Simulation summary

LDA gives O3 Pb1 Ti1 (Amm2) a volume of 12 A^3/atom. Measurements on O3 Pb1 Ti1 (P4mm) find a volume of 12.62 Å³/atom (298 K, diffraction). r2SCAN predicts that a (10-10) slab of R8 Ge (R-3) (H-capped slab of thickness 3.6 Å) has a calculated smallest valence-to-conduction band gap at the same k-point of 2.383 eV. PBE predicts that Mn substituting for Si in zinc-blende SiGe (F-43m) (1 in 27) (remark: doubtful) has an energy of substitution of 1.5 eV. PBE+D3(BJ) predicts that Mo1 Nb1 Se4 (P-3m1) (remark: doubtful) has a DOS within ~0.4 eV of E$_{F}$ of 0.385 states/eV per atom. PBEsol predicts that a (100) slab of Al3 Cu1 Gd1 (I4mm) (film thickness 6.2 Å) has a magnetization M of 1.5 μB per atom. MACE-MPA-0 (machine-learned potential) gives MnFe (P4/mmm) a formation enthalpy of 0.0 eV atom⁻¹. LDA predicts that a (110) slab of S4 Sn1 Ti1 (Imma) (film thickness 10.2 Å) has an electron affinity (EA) of 5.5 eV. SevenNet-l3i5 (machine-learned potential) predicts that cubic perovskite KZnF3 (Pm-3m) has a volume of 14 A^3/atom. Experimentally, it has a volume of 13.29 Å³/atom (diffraction). PBEsol predicts that a (100) slab of Nb1 S4 V1 (Cmmm) (film thickness 12.3 Å) has a WF of 5.1 eV. HSE06@PBE predicts that Ga2AlAs3 (Cm) (under -1.6% of biaxial strain in the (10-10) plane ({211} on the underlying cubic axes)) has a calculated maximum gap around the Fermi energy of 1.310 eV and a calculated energy gap between occupied and unoccupied states of 1.310 eV. PBE+D3 predicts that Cs1 F2 H1 (I4/mcm) has a formation enthalpy of -2.5 eV atom⁻¹. When Cs1 F2 H1 (I4/mcm) is measured, the formation enthalpy is -903.9 kJ/mol (298.15 K). PBEsol gives a (101) slab of Ni2 Se2 Tl1 (I4/mmm) (film thickness 7.3 Å) a calculated E$_{gap}$ of 0.0 eV. Experiment gives bulk Ni2 Se2 Tl1 (I4/mmm) a band gap of 0 eV (metallic, no gap). LDA gives Al2NP (R3m) a cell length a of 3.421 Å, a c-axis lattice parameter of 17.31 Å, a D$_{calc}$ of 2.809 g cm⁻³, a mean nearest-neighbor separation of 2.012 Å and a mean nearest-neighbour distance of Al of 1.963 Å. PBEsol gives Mg substituting for Co in 2H-AgCoO2 (P63/mmc) (1 in 8) a cell length a of 2.864 Å, a c-axis lattice parameter of 12.18 Å, a ⟨d⟩ from the doped site to its 6 NNs of 2.006 Å and an atomic volume change ΔΩ/Ω$_{0}$ of 1.142 %. PBEsol predicts that the (001) surface of ZnWO4 (P2/c) (7.4 Å film) has a γ$_{surf}$ of 1.2 J/m2. PBEsol predicts that F$_{\mathrm{O}}$ in As2 Ba1 O1 Ti2 (P4/mmm) (1 in every 4 substituted) has a cell length a of 4.031 Å, a c-axis lattice parameter of 7.238 Å, a ⟨d⟩ from the doped site to its 4 NNs of 2.104 Å and an atomic volume change ΔΩ/Ω$_{0}$ of 1.241 %.